NTiV (P3m1) by r²SCAN -> electronic DOS in a window of about ±0.2 eV centered on the Fermi energy 0.376 states/eV per atom, average electron speed at the Fermi level 2.444 10⁵ m/s, G_H 127.4 GPa, E_Hill 322.2 GPa, elastic tensor component C11 446.4 GPa, elastic tensor component C12 130.9 GPa
HfAs (Cmcm), (010) surface, 9.7 Å film by r²SCAN -> electronic DOS in a window of about ±0.2 eV centered on the Fermi energy 0.564 states/eV per atom
SnTi2(001) surface (Cmcm), 6.6 Å thin film by r²SCAN -> electronic DOS in a window of about ±0.2 eV centered on the Fermi energy 1.694 states/eV per atom
S8Sn2TaTi (P2/m), 2D sheet, 2-layer stack by rVV10 (remark: doubtful: the cells may differ in a second way, such as a distortion that only some of them made, so their differences needn't come from the stated change) -> electronic DOS in a window of about ±0.2 eV centered on the Fermi energy 0.188 states/eV per atom
Al5TaTi4(110) surface (P4/mmm), 7.9 Å thin film by HISS -> electronic DOS in a window of about ±0.2 eV centered on the Fermi energy 0.607 states/eV per atom
CoSiY(100) surface (P4/nmm), 5.9 Å thin film by r2SCAN+rVV10 -> electronic DOS in a window of about ±0.2 eV centered on the Fermi energy 0.854 states/eV per atom
CdCoOS(100) surface (P4/nmm), 11.2 Å thin film by LDA -> electronic DOS in a window of about ±0.2 eV centered on the Fermi energy 0.723 states/eV per atom, degree of spin polarisation around E_F -48.82 %, largest local spin magnetic moment μ_spin 2.064 μB
Ni4Zn, slab cut parallel to the (110) plane, around 12 Å thick, {210} surface in the parent cubic setting, substitutional Cu on the outermost Ni sites by BEEF-vdW -> electronic DOS in a window of about ±0.2 eV centered on the Fermi energy 1.069 states/eV per atom, degree of spin polarisation around E_F -51.67 %, largest local spin magnetic moment μ_spin 0.351 μB
Nb2O6Ta(001) surface (P4_2/mnm), 4.4 Å thin film by HSE06 -> electronic DOS in a window of about ±0.2 eV centered on the Fermi energy 0.317 states/eV per atom
Ir8Pd (I4/mmm) by LDA -> electronic DOS in a window of about ±0.2 eV centered on the Fermi energy 1.062 states/eV per atom
CuFe2Hf3 (P4/mmm) by GGA-PBEsol -> electronic DOS in a window of about ±0.2 eV centered on the Fermi energy 0.567 states/eV per atom, G_H 66.87 GPa, E_Hill 177.2 GPa, elastic tensor component C11 287.1 GPa, elastic tensor component C12 113.2 GPa, elastic tensor component C13 114.5 GPa
TaW5 (C2/m), (100) surface, 19.0 Å film by BEEF-vdW -> electronic DOS in a window of about ±0.2 eV centered on the Fermi energy 0.570 states/eV per atom
AuPt2Ru(11-20) surface (R-3m), 6.9 Å thin film by SOGGA -> electronic DOS in a window of about ±0.2 eV centered on the Fermi energy 1.455 states/eV per atom
β-LiSn(001) surface, 4.3 Å thin film by optPBE-vdW -> electronic DOS in a window of about ±0.2 eV centered on the Fermi energy 0.567 states/eV per atom
AgBa2Sr(100) surface (Pnma), 4.2 Å thin film by GGA-PBEsol -> electronic DOS in a window of about ±0.2 eV centered on the Fermi energy 1.180 states/eV per atom
Ta5Mn4Fe (P4/mmm), (110) surface, 8.6 Å film by HISS -> electronic DOS in a window of about ±0.2 eV centered on the Fermi energy 0.306 states/eV per atom, degree of spin polarisation around E_F -12.01 %, largest local spin magnetic moment μ_spin 3.576 μB
Al6FeSi2(10-10) surface (P-62m), 11.5 Å thin film by r²SCAN -> electronic DOS in a window of about ±0.2 eV centered on the Fermi energy 0.246 states/eV per atom
CuGaZr(010) surface (Pnma), 6.2 Å thin film by HSE06 -> electronic DOS in a window of about ±0.2 eV centered on the Fermi energy 0.678 states/eV per atom
Rh3CuGa4 (I4/mmm), (100) surface, 10.1 Å film by vdW-DF3-opt2 -> electronic DOS in a window of about ±0.2 eV centered on the Fermi energy 0.498 states/eV per atom
AsIrZr (P-62m) by HSE06 -> electronic DOS in a window of about ±0.2 eV centered on the Fermi energy 0.470 states/eV per atom
hcp Co (P6_3/mmc) by r²SCAN -> electronic DOS in a window of about ±0.2 eV centered on the Fermi energy 0.776 states/eV per atom, degree of spin polarisation around E_F -68.14 %, largest local spin magnetic moment μ_spin 1.854 μB, orbital magnetic moment μ_L of the most magnetic species 0.083 μB [measured: ordered moment 1.71 μB (powder, for Co)]
Ni8Sn2Sb (Immm), (001) surface, 5.5 Å film by HSE06 -> electronic DOS in a window of about ±0.2 eV centered on the Fermi energy 0.415 states/eV per atom
AsBaPd, slab cut parallel to the (11-20) plane, ~9 Å thick, outermost Pd replaced by Ni by vdW-DF2 -> electronic DOS in a window of about ±0.2 eV centered on the Fermi energy 0.951 states/eV per atom
BaRh2Sb (R-3m), (11-20) surface, 6.7 Å film by v2-sregTM -> electronic DOS in a window of about ±0.2 eV centered on the Fermi energy 0.535 states/eV per atom